trigonal Ga₄P₃As (P3m1) by PET-OMAD-S (machine-learned potential) -> atomic volume 20.7 Å³ per atom
trigonal Mo₃WN₄ (P3̄m1) by DFT-PBEsol -> atomic volume 9.8 Å³ per atom
Mg3Hg2Se5 (R3m) by DFT-PBEsol (remark: without LO-TO splitting) -> highest optical phonon frequency at Γ 304 cm^-1
rhombohedral CdBa₂TeO₆ (R3̄), +1.2% equibiaxial strain in (0001) by DD-RSH-CAM -> computed smallest valence-to-conduction band gap at the same k-point 4.176 eV [observed: unstrained CdBa2TeO6 (I4/m): band gap 3.3 eV (powder, diffuse reflectance)]
cubic GaAuScLi (F4̄3m) by PET-MAD-S 1.6 (machine-learned potential) -> atomic volume 16.5 Å³ per atom
triclinic Sn₃As₂Se₃S₃ (P1) by hybrid DFT (HSE06) -> atomic volume 27.3 Å³ per atom
rhombohedral ZnPt₃CaSr (R3m), under 10 GPa pressure by rMS-RPBEl -> electronic density of states near the Fermi level (within about 0.2 eV) 0.261 states/eV per atom
cubic CoNbSi (F4̄3m) by DFT (r2SCAN) -> effective mass of electrons 0.23 m₀
SiS2-type BeBr₂ by r2SCAN+D3(BJ) -> theoretical density 3.539 g/cc, average nearest-neighbour interatomic distance 2.189 angstrom, unit-cell parameter a 5.512 angstrom, length of lattice vector b 10.40 angstrom, length of lattice vector c 5.526 angstrom, average distance from the Br site to its 2 nearest neighbors 2.189 angstrom [observed: density 3.465 g/cm³ (orthorhombic, 298 K), a = 5.569, b = 10.405, c = 5.543 Å (diffraction, on the paper's own axes)]
trigonal In₃NAsSb (P3m1), -1% uniaxial strain parallel to [11̄00] by TM -> computed E_gap 0.00 eV
ScCu4Al (F-43m) by SevenNet-0 (machine-learned potential) -> bulk modulus B 111 GPa
orthorhombic ZrCdAg₂Se₂Te₂ (Fmm2) by PET-OMAD-S (machine-learned potential) (remark: without LO-TO splitting) -> highest optical phonon frequency at Γ 260 cm^-1